First-principles data

Na2Sc2NpS6 [C2/m] by HSE06 => calculated direct band gap 2.98 eV
defect chalcopyrite cadmium indium telluride by GW (G₀W₀@r2SCAN) => calculated direct band gap 1.87 eV, Z factor at the valence band edge 0.77, Z(CBM) 0.79, calculated SOC-corrected band gap 1.60 eV, calculated smallest direct gap including spin–orbit coupling (SOC) 1.60 eV; vs experiment: smallest direct gap 1.25 eV (293 K, unpolarized, optical absorption), band gap 1.27 eV (optical absorption)
K2NiTiS4 [C2/c] by r2SCAN+rVV10 => calculated direct band gap 1.04 eV
Cl8CsPuRb2 [P2/m] by HSE06 => calculated direct band gap 2.30 eV
BrCl6Ir [C2/c] by HSE06 => calculated direct band gap 0.95 eV
Fe3Li2O8Sb [P63mc] by HSE06 => calculated direct band gap 3.00 eV, calculated SOC-corrected band gap 3.00 eV
α-NaFeO2-type potassium bismuth disulfide by HSE06 => calculated direct band gap 2.46 eV, calculated SOC-corrected band gap 1.55 eV, calculated smallest direct gap including spin–orbit coupling (SOC) 1.85 eV; vs experiment: optical gap 1.55 eV (at room temperature, by diffuse reflectance, on a powder); KBiS2 (alloy, Fm-3m): band gap 1.23 eV (diffuse reflectance)
CF2N2Sr2 [P-3m1] by HSE06 => calculated direct band gap 5.00 eV, calculated SOC-corrected band gap 4.99 eV
AgO3Rh [R-3] by HSE06 => calculated direct band gap 0.33 eV
Cl6Rb3U [P21/c] by HSE06 => calculated direct band gap 2.98 eV
W6PCl17 [C2] by r2SCAN+U+rVV10 => calculated direct band gap 1.18 eV, calculated SOC-corrected band gap 1.15 eV
Ra2Pt3O8 [C2/m] by HSE06 => calculated direct band gap 2.45 eV, calculated SOC-corrected band gap 2.44 eV, calculated smallest direct gap including spin–orbit coupling (SOC) 2.54 eV
Br6GaIn2Pu [R3] by HSE06 => calculated direct band gap 2.69 eV
sodium gallium amide [P21/c] by HSE06 => calculated direct band gap 4.52 eV, calculated SOC-corrected band gap 4.50 eV
Al2SiTe [I-42d] by HSE06 => calculated direct band gap 1.58 eV, calculated SOC-corrected band gap 1.45 eV, calculated smallest direct gap including spin–orbit coupling (SOC) 1.45 eV
CsCe2AgS5 [I4/mcm] by HSE06 => calculated direct band gap 1.17 eV, calculated SOC-corrected band gap 0.99 eV